DFT results

Crystal	Space group	System	Functional	Remark	Atomic volume [Å³ per atom]	measured
Au₂In₄Pb intermetallic	I4mm, #107	-	PET-OMAD-S (machine-learned potential)	-	23.3	-
magnesium silver bromide Mg₂AgBr₅	Cmcm, #63	-	HSE06	-	28.2	-
TiMoRu₂ intermetallic	P4/mmm, #123	-	PBEsol	-	14.2	-
B1 C1 Co2 Rh2 Y4	I4/mmm, #139	-	SevenNet-l3i5 (machine-learned potential)	-	18.1	-
Br1 Cl2 Li2 Rb1	Immm, #71	-	r²SCAN	-	24.5	-
Ba2 O1 Te1	P4/nmm, #129	-2% biaxial strain in the (001) plane	PBEsol	-	30.4	unstrained Ba2 O1 Te1 (P4/nmm): volume 31.49 Å³/atom (200 K, diffraction)
S3 Se1 Sn2	P1̄, #2	-1.2% biaxial strain in the (001) plane	PET-MAD-S 1.6+D3(BJ) (machine-learned potential)	-	23.5	-
Cd2CoPtN	P4/mmm	-	HSEsol	-	14.6	-
Au2 Ga2 S3 Te1	C2, #5	-	PBEsol+D3(BJ)	-	21.9	-
C₂₆H₁₀N₄	P1̄, #2	-	r²SCAN+rVV10	-	10.7	volume 12.45 Å³/atom (100 K, diffraction)
β-MoGe₂	-	+1.2% biaxial strain in the (100) plane	PET-OMat-S (machine-learned potential)	-	15.6	unstrained MoGe2 (Pnma): volume 15.65 Å³/atom (diffraction)
LaPdPb₂ intermetallic	Cmcm, #63	-	HSE12+SOC	-	26.8	-
B7N3P3As	Imm2	at 8 GPa	PET-OMat-S (machine-learned potential)	-	9.0	-
ReNi₇ intermetallic	Fm3̄m, #225	-	TM	doubtful	11.0	-
Co₄AgPd intermetallic	P4/mmm, #123	-	r²SCAN	-	12.7	-
C1 N1 V1 Zr1	R3m, #160	+1% uniaxial strain along [0001]	SevenNet-l3i5 (machine-learned potential)	-	10.7	-
C₁₈H₁₀Te₄	P1̄, #2	-	PET-OMat-S+D3(BJ) (machine-learned potential)	-	12.5	-
lutetium gold arsenide LuAu₃As₂	C2/m, #12	at 10 GPa	PBEsol	-	17.9	-
palladium lead fluoride PdPbF₆	R3̄m, #166	-	N12	-	13.3	-
Cd4 S1 Se3 Te1 Zn1	C2, #5	-	Stillinger-Weber (force field)	-	27.2	-
Ge2 Li2 Se3	C2/m, #12	-	PBEsol	-	23.2	-
mu-Mo₆Co₇	-	-	EAM (force field)	-	13.6	volume 12.90 Å³/atom (diffraction)
manganese tin germanide Mn₂SnGe	I4mm, #107	-	PBEsol	-	14.7	-
WPd₂Pt intermetallic	I4/mmm, #139	-	PBEsol	-	14.7	-
Ru6Al5P	Immm	-	r²SCAN	-	13.0	-
Nb₂Co₄Pt₃ intermetallic	P3̄m1, #164	-	PBEsol	-	13.4	-
stannite Cu2ZnGeS4	I-42m	-	r²SCAN	-	18.5	-
WTi₄ intermetallic	C2/m, #12	-	r²SCAN	-	16.8	-
I1 La1 Ni1 O6	P312, #149	-	r²SCAN	-	13.4	-
tin silicide Sn₇Si₅	Pm, #6	-	MS-PBEl	-	28.2	-
Cu₂NiSn intermetallic	P4/mmm, #123	-3% uniaxial strain along [110]	HSE06	-	13.5	unstrained Cu2NiSn (Fm-3m): volume 13.26 Å³/atom (diffraction)
CrMnAl intermetallic	I4mm, #107	-	PBEsol	-	11.7	-